First-principles data

DFT-PBE run on iron monosulfide (FeS), point defect Li_{Fe} in a sheet, x_Li = 12.5% finished: E_vac − E_F = 4.68 eV
DFT-PBE run on VNi2, (001) slab, with a thickness of about 8 Å finished: E_vac − E_F = 4.89 eV
PW91 run on Zr2NC [R-3m, rhombohedral], (11-20) facet, film thickness 8.2 Å finished: E_vac − E_F = 2.69 eV
DFT-PBEsol run on TaAs [I41md], (110) surface, 3.6 Å film finished: E_vac − E_F = 4.35 eV
DFT (LDA) run on HfZrSe3Te [Pm, monoclinic], isolated sheet, layer count 1 finished: E_vac − E_F = 5.13 eV
DFT-PBE run on elemental iron (Fe) [Fm-3m, cubic], (111) facet, film thickness 5.9 Å (remark: doubtful) finished: E_vac − E_F = 5.17 eV [measured: Fe (bcc, Im-3m): work function = 4.81 eV (single crystal, (111) face, photoemission)]
DFT (LDA) run on molybdenum (Mo), (110) facet, film thickness 17.6 Å finished: E_vac − E_F = 4.86 eV [measured: work function = 4.95 eV ((110) face)]
DFT-PBE run on BaMgGe, (100) slab, approximately 12 Å thick, with Ca on the outermost Mg sites finished: E_vac − E_F = 2.53 eV
DFT (LDA) run on RuIr [P-6m2], (11-20) surface, 8.1 Å film finished: E_vac − E_F = 5.12 eV
DFT (LDA) run on ZrSnS2Se2 [Pm, monoclinic], isolated sheet, layer count 1 finished: E_vac − E_F = 6.11 eV
PW91 run on fluorite-type cobalt disilicide, (110) facet, film thickness 15.0 Å finished: E_vac − E_F = 4.94 eV [measured: CoSi2 (Fm-3m): work function = 4.4 eV (approximate mid-value of reported values)]
r²SCAN+rVV10 run on IrNiGeSi [Pmm2], (110) surface, 9.1 Å film finished: E_vac − E_F = 4.93 eV
DFT-PBEsol run on BaPtZnGa [R3m, rhombohedral], (11-20) facet, film thickness 6.6 Å finished: E_vac − E_F = 2.87 eV
rev-vdW-DF2 run on Hf3SSe2Te3 [Cm, monoclinic], isolated sheet, layer count 1 (remark: doubtful) finished: E_vac − E_F = 4.89 eV
rVV10 run on In2GaAsSb2 [Imm2, orthorhombic], (010) facet, film thickness 6.7 Å finished: E_vac − E_F = 4.77 eV
DFT-PBEsol run on HfW [Pm-3m, cubic], (110) facet, film thickness 7.0 Å finished: E_vac − E_F = 4.66 eV
DFT-r2SCAN run on WMoSi4 [P4/mmm, tetragonal], (110) facet, film thickness 6.8 Å finished: E_vac − E_F = 4.24 eV
DFT-PBE run on hexagonal molybdenum monophosphide, (11-20) facet, film thickness 4.8 Å finished: E_vac − E_F = 4.74 eV
DFT-r2SCAN run on costibite CoSbS [Pmn21], (100) surface, 7.2 Å film finished: E_vac − E_F = 4.88 eV
DFT-PBEsol run on yttrium monoantimonide (YSb), (001) slab, approximately 12 Å thick, with La on the outermost Y sites finished: E_vac − E_F = 3.79 eV
DFT-PBE run on TaNbN2 [Imm2, orthorhombic], (100) facet, film thickness 4.4 Å finished: E_vac − E_F = 3.56 eV
PW91 run on HfZrSi2 [P21/m, monoclinic], (010) facet, film thickness 7.6 Å finished: E_vac − E_F = 3.32 eV
DFT-PBEsol run on FeTeS [Pmn21, orthorhombic], (100) facet, film thickness 9.0 Å (remark: doubtful) finished: E_vac − E_F = 4.88 eV
DFT-PBEsol run on Ti, (0001) film, about 9 Å thick, with Nb for the outermost Ti finished: E_vac − E_F = 4.94 eV